Simulation summary

PBEsol+DMFT predicts that Hf2V2C3N [Pmmm] has a largest persistent d-electron local moment in the paramagnet of 0.209 μ_B, a largest instantaneous d-electron local moment of 1.784 μ_B and a mass enhancement factor of 1.259.
r²SCAN predicts that Ga₂AlB₂Sb₅ [Cm] (remark: without LO-TO splitting) has a highest-frequency Γ mode without LO–TO splitting of 532 cm⁻¹.
AM05 predicts that Zr3N2 [R-3m] (at 4.5 GPa) (remark: doubtful: the average over energy may be far from the value at the Fermi level itself, and can even change the other way) has a density of electronic states g(E) within roughly 0.2 eV on either side of the Fermi level of 0.540 states/eV per atom.
Experimentally, NiC2N2S2 (C2/m) has an ordered moment of 1.75 μB (for Ni, at 1.5 K, by neutron diffraction, on a powder). optB88-vdW predicts that NiC₂N₂S₂ [C2/m] has a maximum local spin moment of 1.299 μ_B.
r²SCAN gives ordered Hf₀.₇₅Ti₀.₂₅P [P3m1] (at 2.5 GPa) a mean atomic volume of 17.1 Å^3/atom.
PET-MAD-S 1.6+D3(BJ) (machine-learned potential) predicts that Al₃B₂As₅ [Imm2] (+3% biaxial strain in the (100) plane) (remark: without LO-TO splitting) has a highest-frequency Γ mode without LO–TO splitting of 568 cm⁻¹.
r²SCAN gives ordered MnAl₁.₅In₀.₅ [Fmmm] a crystallographic density D_x of 4.764 g/cm3, a mean distance to the closest neighbouring atom of 2.584 angstrom, an a-axis length of 5.442 angstrom, a lattice constant b of 8.661 angstrom, a lattice constant c of 9.042 angstrom and an average distance d_avg from Al to the 10 nearest atoms of 2.830 angstrom.
r²SCAN+D3(BJ) predicts that LaSc₂H₃At₆ [Cm] has a ⟨d⟩ from the H site to its 3 NNs of 2.321 angstrom.
GGA-PBEsol gives Cd₅HgZn₂Se₈ [P3m1] a mean atomic volume of 26.7 Å^3/atom.
LDA predicts that Li₃BiSe₄ [Cmmm] has a mean atomic volume of 20.2 Å^3/atom.
HSE gives Ga₄C₃ [R3̄m] (+1.6% biaxial strain in the (0001) plane) a computed minimum direct energy gap of 1.946 eV, an energy relative to the unstrained structure of 7.974 meV per atom and a mean in-plane stress (negative in compression) of 6.274 GPa.
r²SCAN predicts that Ba₂SrMg₂As₄ [C2/m] has a computed minimum direct energy gap of 0.243 eV.
GGA-PBEsol predicts that MgZn₄Se₂Te₃ [R3m] has a c33 of 91.56 GPa, a c44 of 17.81 GPa, a Poisson's ratio ν_H in the Hill approximation of 0.315, an aggregate compressional wave velocity V_P of 3.945 km/s, a transverse acoustic velocity v_T in polycrystalline form of 2.052 km/s and an elastic Debye temperature θ_D of 229.2 K.
SOGGA11 gives CdHg4SeTe4 [R3m] (+4.5% biaxial strain in the (11-20) plane, other dimensions held) an energy relative to the unstrained structure of 14.91 meV per atom and a mean in-plane stress (negative in compression) of 1.405 GPa.
GGA-PBEsol predicts that Hg5Se4Te [R-3m] has an E_f of -0.10 eV/atom.
HSE gives Y₂CuZnAs₂O₂ [P4̄m2] (+2.4% biaxial strain in the (110) plane) a mean atomic volume of 17.5 Å^3/atom.